{"formula": "MnPBr", "sg": "Pca2_1", "xc": "PET-OMat-S (machine-learned potential)", "remark": "not the ground state", "volume [Å³ per atom]": 16.7}
{"formula": "B2 RuAl", "sg": "Pm-3m", "xc": "SevenNet-0 (machine-learned potential)", "volume [Å³ per atom]": 13.6, "expt.": "volume = 13.39 Å³/atom (diffraction)"}
{"formula": "MgZnCd8Se10", "sg": "Pm", "xc": "PBE", "mean distance from Mg to its 4 nearest neighbours [Å]": 2.633, "mean distance from Zn to its 4 nearest neighbours [Å]": 2.548}
{"formula": "Zn2SeTe", "sg": "P3m1", "case": "(11-20) face, 8.2 Å thin film", "xc": "LAK", "remark": "doubtful: it includes the strain energy of another functional's geometry", "surface energy [J/m²]": 0.24}
{"formula": "WSi2", "case": "(110) film, about 11 Å thick, with Ta for the outermost W", "xc": "PBE", "work function [eV]": 3.77}
{"formula": "Ba2SrHfTi2O9", "sg": "Cmmm", "xc": "PBEsol+U", "remark": "doubtful", "hole mass (harmonic mean over directions) [m_e]": 1.146}
{"formula": "AlBN2", "case": "Zn substituting for B in a sheet, 1 in 8", "xc": "PET-OMat-S (machine-learned potential)", "substitution energy [eV]": 3.03}
{"formula": "zinc-blende AlAs", "sg": "F-43m", "xc": "revPBE+D3(BJ)", "volume [Å³ per atom]": 22.1, "expt.": "volume = 22.67 Å³/atom (diffraction)"}
{"formula": "Cs2KCrF6", "sg": "Fm-3m", "xc": "PBEsol+U", "net magnetic moment [μB per atom]": 0.30}
{"formula": "MgCdZn2O4", "sg": "Pm", "xc": "PBEsol+U", "hole mass (harmonic mean over directions) [m_e]": 0.570}
{"formula": "SrMg2CS", "sg": "P3m1", "xc": "HSE06@PBE", "calculated widest gap near the Fermi level [eV]": 1.798, "calculated gap between filled and empty levels [eV]": 1.798}
{"formula": "CdHgSeTe", "sg": "P3m1", "case": "(11-20) face, 6.8 Å thin film", "xc": "LDA", "calculated band gap [eV]": 1.19}
{"formula": "ScAlN2", "case": "(11-20)-cut slab, approx. thickness: 9 Å, orientation: {110} (parent cubic basis), substitution: B for outermost Al", "xc": "PBE", "electron affinity [eV]": 2.85}
{"formula": "KAgSb2S4", "sg": "C2", "case": "(100) face, 13.6 Å thin film", "xc": "PBE+D3", "electron affinity [eV]": 3.36}
{"formula": "Al3B5N8", "sg": "Cm", "case": "neutral aluminum vacancy defect (site 1 of 3), 32 atoms per supercell, pure elements as reference", "xc": "PBEsol", "formation energy [eV]": 6.79}
{"formula": "NbAl12", "sg": "Im-3", "case": "neutral interstitial boron atom, Al-rich limit, 26-atom supercell", "xc": "PBEsol", "remark": "doubtful", "formation energy [eV]": 0.44}
{"formula": "HfZrTiGeO8", "sg": "Pmmm", "xc": "PBE", "mean electronic relative permittivity": 5.598, "long-wavelength refractive index (mean over directions)": 2.366}
{"formula": "HfZrSe4", "case": "neutral hafnium-on-zirconium antisite defect in a sheet, 24 atoms per supercell", "xc": "r2SCAN", "ionization potential [eV]": 5.98}
{"formula": "Hf4S4TeSe3", "sg": "P1", "xc": "r²SCAN+D3(BJ)", "hole mass (harmonic mean over directions) [m_e]": 0.297, "energy of mixing from HfSSe and HfSTe in the C2/m structure [meV/atom]": 5.545}
{"formula": "TiAl2", "sg": "Cmmm", "case": "(010) face, 18.2 Å thin film", "xc": "PBE", "surface energy [J/m²]": 1.56}
{"formula": "Ge3BrI5", "sg": "P3m1", "case": "indium substitutional on germanium (site 2 of 3), doped with 8.33% indium", "xc": "rVV10", "remark": "doubtful: the moment doesn't fit the electron count, so bands are partly filled on this k-mesh", "calculated widest gap near the Fermi level [eV]": 0.576, "calculated gap between filled and empty levels [eV]": 0.000}
{"formula": "In2SeS", "sg": "Pm", "xc": "PBE+D3(BJ)", "mean electron effective mass [electron masses]": 0.10}
{"formula": "Ga4Se3S", "sg": "P3m1", "case": "Ge substituting for Ga (site 3 of 4), under -2.4% of biaxial strain in the (0001) plane, 1 in 16", "xc": "PBE+D3(BJ)", "remark": "doubtful: the moment doesn't fit the electron count, so bands are partly filled on this k-mesh", "net spin moment of the cell [μB]": 0.555, "largest spin moment on one atom [μB]": 0.065}
{"formula": "hexagonal Li3Sb", "case": "(0001) face, 12.5 Å thin film", "xc": "PBE0@PBE", "calculated smallest direct gap [eV]": 2.667, "expt.": "Li3Sb (Fm-3m): smallest direct gap = 3.1 eV (film, optical)"}